Calculated properties

crystal, space group, method, remark, net magnetization [μB per atom], measured
Rb2WBr6, P4/mnc, r2SCAN+U+rVV10, -, 0.00, -
NiBrCl, Pmn21, r2SCAN, -, 0.00, -
LiYSiO4, Fdd2, r2SCAN, -, 0.00, -
Na2AgSb, Cmcm, r2SCAN+rVV10, -, 0.00, -
Sr3La2Pb3, P63/mcm, r2SCAN, -, 0.00, -
AgCSO3F3, R3, r2SCAN, -, 0.00, -
K4Te2(CO3), P-6m2, r2SCAN, -, 0.00, -
BaOs4Sb12 skutterudite, -, r2SCAN+rVV10, -, 0.00, -
PbSbF9, C2/c, r2SCAN, -, 0.00, -
CaLa3Ni4O12, Im-3, r2SCAN, -, 0.15, -
Na2Si3O7, Cmc21, r2SCAN, -, 0.00, -
ScIr3H, Pm-3m, r2SCAN, -, 0.00, -
CaCuSn, Pnma, PBE, -, 0.00, -
NaSrBi6, Fm-3m, r2SCAN+rVV10, -, 0.00, -
Ag3O, P-31m, PBE, -, 0.00, -
Ba3VO3(BO3), P21/c, r2SCAN+U, -, 0.00, -
YRu4B4, P42/nmc, r2SCAN, -, 0.00, -
KTlLaNbO5, P4/nmm, r2SCAN, -, 0.00, -
ZrNi3H4, Pmn21, r2SCAN, -, 0.00, -
"spinel iron(II,III) sulfide", -, r2SCAN+rVV10, -, 0.57, "saturation moment per atom = 0.4843 μB (powder, 10 K, magnetometry)"
Ag2MnTe3, Imm2, r2SCAN, -, 0.56, -
Ti2VCo3B3, Amm2, r2SCAN, -, 0.00, -
iron(II) iodide, Pnnm, r2SCAN+U, -, 0.00, -
FeAsO4, I-4, PBE, -, 0.00, -
HfSeS, P3m1, r2SCAN+rVV10, -, 0.00, -
Er6Y2Se7, Fm-3m, r2SCAN, 4f moments left out, 0.00, -
La3MnN5, I4/mcm, r2SCAN, -, 0.11, -
Zn2Si2AsP3, Pc, r2SCANh, -, 0.00, -
Ba2B2O3F4, R32, HSE06, -, 0.00, -
V6Ge2C, P-62m, r2SCAN, -, 0.07, -
NaPdBr4, P21/c, r2SCAN+rVV10, -, 0.00, -
Cs2NaLuI6, Fm-3m, r2SCAN+rVV10, -, 0.00, -